- ordered Ga₀.₂₅Al₀.₇₅As (space group #215): r²SCAN+rVV10 calculated E_gap 1.51 eV; vs experiment: Ga0.25Al0.75As (alloy, F-43m): band gap 2.0 eV (300 K, indirect, Schottky barrier photoresponse)
- chalcopyrite CuAlS2 (space group I-42d): r²SCAN calculated E_gap 2.29 eV; vs experiment: band gap 3.5 eV (chalcopyrite)
- calcium indate (CaIn₂O₄) (space group #227): HSE calculated E_gap 3.57 eV; vs experiment: CaIn2O4 (orthorhombic, Pnma): band gap 3.88 eV (powder, diffuse reflectance)
- Mg4Se3S (space group R3m): DD-r²SCANH with spin-orbit coupling calculated E_gap 4.56 eV
- KLi₂As (space group #59): G0W0 with spin-orbit coupling calculated E_gap 1.90 eV
- Rb₃Se₂S (space group #189): HSE calculated E_gap 1.89 eV
- Sr3WO6 (space group P21/c): HSE calculated E_gap 4.55 eV
- MgZn2Te3 (space group Cc): r²SCAN+rVV10 calculated E_gap 2.17 eV
- Ag₂BeSiTe₄ (space group #82): HSEsol calculated E_gap 1.72 eV
- ordered Ge₀.₂₅Si₀.₇₅O₂ (space group #154): HSE calculated E_gap 6.94 eV
- PbIn2S4 (space group Pnma): r²SCAN+rVV10 calculated E_gap 1.74 eV
- Ba₂LaAg₅Se₆ (space group #12): r²SCAN calculated E_gap 1.56 eV
- Rb₂Zn₃O₄ (space group #15): r²SCAN calculated E_gap 2.02 eV
- ordered ZnSn₀.₅Si₀.₅N₂ (space group #31): HSE calculated E_gap 2.59 eV
- M'-type lutetium tantalate: HSE calculated E_gap 5.78 eV
- SrAs₂P (space group #12): HSE calculated E_gap 0.07 eV